{"formula": "K2CaH3F", "sg": "No. 71", "xc": "DFT-r2SCAN", "theoretical direct band gap [eV]": 3.844}
{"formula": "tetragonal WO3", "sg": "P4/ncc", "case": "+3% uniaxial strain along [110], other dimensions held", "xc": "DFT-PBEsol", "theoretical direct band gap [eV]": 0.602, "measured": "unstrained WO3 (P21/c): smallest direct gap 3.5 eV (direct optical gap, photoelectrochemical)"}
{"formula": "Li3AuSe2", "sg": "R-3c", "xc": "GW (G₀W₀@HSE06)", "theoretical direct band gap [eV]": 3.657}
{"formula": "ordered Mg0.5Zn0.5SiSb1.5P0.5", "sg": "No. 1", "case": "uniaxially strained by +0.8% along [001]", "xc": "PBEsol+D3", "theoretical direct band gap [eV]": 0.741}
{"formula": "RbH2I", "sg": "Pmmn", "case": "on the lattice of CsH2I", "xc": "r2SCAN+D3(BJ)", "theoretical direct band gap [eV]": 4.909}
{"formula": "boron nitride", "sg": "No. 42", "case": "under +2.25% shear between [001] and [100]", "xc": "TASK", "theoretical direct band gap [eV]": 6.128, "measured": "BN (hexagonal (layered), P63/mmc): smallest direct gap 6.42 eV (film, 300 K, photocurrent excitation spectroscopy)"}
{"formula": "xenon", "sg": "No. 194", "case": "under an applied pressure of 4.5 GPa", "xc": "vdW-DF3-opt1", "theoretical direct band gap [eV]": 6.427, "measured": "Xe (solid, Fm-3m) at ambient pressure: band gap 9.3 eV (55 K)"}
{"formula": "CaYNO", "sg": "No. 123", "xc": "DFT-r2SCAN", "theoretical direct band gap [eV]": 1.145}
{"formula": "PbCdSSe", "sg": "No. 156", "xc": "optB86b-vdW", "theoretical direct band gap [eV]": 1.429}
{"formula": "barium hexafluorotitanate", "sg": "No. 225", "xc": "DFT-HSE06", "theoretical direct band gap [eV]": 7.187}
{"formula": "ScWN3", "sg": "No. 40", "case": "in the YWN3 lattice", "xc": "GW (G₀W₀@HSE06)", "theoretical direct band gap [eV]": 2.216}
{"formula": "CaSnF6", "sg": "No. 149", "xc": "v2-sregTM", "theoretical direct band gap [eV]": 5.992}
{"formula": "Ba3As2O8", "sg": "No. 166", "xc": "DFT-HSE06", "theoretical direct band gap [eV]": 6.487}
{"formula": "InAl4P4Sb", "sg": "R3m", "case": "+1.5% uniaxial strain along [11-20]", "xc": "DFT-HSE06", "theoretical direct band gap [eV]": 1.332}
{"formula": "AlSiS", "sg": "R-3m", "case": "at 4 GPa", "xc": "PBE0", "theoretical direct band gap [eV]": 3.162}
{"formula": "α-RuP4", "sg": "P21/c", "xc": "DFT-PBEsol", "theoretical direct band gap [eV]": 0.774, "measured": "band gap 0.38 eV (r, CdP4 type, powder, 300 to 500 K, thermal gap, twice the resistivity activation energy, resistivity vs temperature)"}
{"formula": "ScAgO2", "sg": "P63/mmc", "xc": "DFT-HSE06", "theoretical direct band gap [eV]": 3.801}
{"formula": "Na3Ba3AsSb2", "sg": "P-62m", "xc": "DFT (LDA)", "theoretical direct band gap [eV]": 0.614}
{"formula": "dolomite-type SrMgC2O6", "xc": "mBJ", "theoretical direct band gap [eV]": 7.604}
{"formula": "VNO2F6", "sg": "No. 65", "case": "under an applied pressure of 4 GPa", "xc": "optPBE-vdW", "theoretical direct band gap [eV]": 2.983}
{"formula": "ordered Cd0.2Mg0.8S0.8Se0.2", "sg": "No. 119", "xc": "DFT-HSE06", "theoretical direct band gap [eV]": 3.598}
{"formula": "K2ThSb2", "sg": "No. 164", "xc": "DFT-r2SCAN", "theoretical direct band gap [eV]": 1.346}
{"formula": "GaY2BP4", "sg": "No. 6", "case": "in the GaIn2BP4 lattice", "xc": "LAK", "theoretical direct band gap [eV]": 0.630}
{"formula": "ordered Cd0.2Zn0.8Te0.8S0.2", "sg": "No. 82", "xc": "DFT-HSE06", "theoretical direct band gap [eV]": 2.037}
{"formula": "periclase (magnesia)", "case": "under +1.5% shear between [001] and [110]", "xc": "DSH", "theoretical direct band gap [eV]": 8.405, "measured": "unstrained MgO (Fm-3m): band gap 7.77 eV"}
{"formula": "Rb2CdO2", "sg": "No. 72", "case": "in the Rb2ZnO2 lattice", "xc": "DFT-HSE06", "theoretical direct band gap [eV]": 3.140}
{"formula": "CuHgInTe3", "sg": "No. 8", "xc": "B3PW91", "theoretical direct band gap [eV]": 0.744}
{"formula": "ordered Cd0.5Zn0.5S", "sg": "No. 160", "case": "uniaxially strained by -2.4% along [0001]", "xc": "r2SCAN0", "theoretical direct band gap [eV]": 3.485}
{"formula": "ordered Cs0.75Rb0.25AsH", "sg": "No. 1", "case": "under an applied pressure of 3 GPa", "xc": "DD-RSH-CAM+SOC", "theoretical direct band gap [eV]": 1.586}
{"formula": "SnSi2", "sg": "No. 119", "case": "-2% equibiaxial strain in (001)", "xc": "DFT-r2SCAN", "theoretical direct band gap [eV]": 0.497}
{"formula": "LiGaGe-type lithium zinc antimonide", "xc": "DFT-HSE06", "theoretical direct band gap [eV]": 1.056}
{"formula": "Sr2CN2F2", "sg": "No. 164", "case": "uniaxial strain ∥ [1-100]: +1%, transverse dimensions constant", "xc": "HISS", "theoretical direct band gap [eV]": 5.534, "strain energy [meV atom⁻¹]": 0.520, "σ (uniaxial, tension positive) [GPa]": 0.990}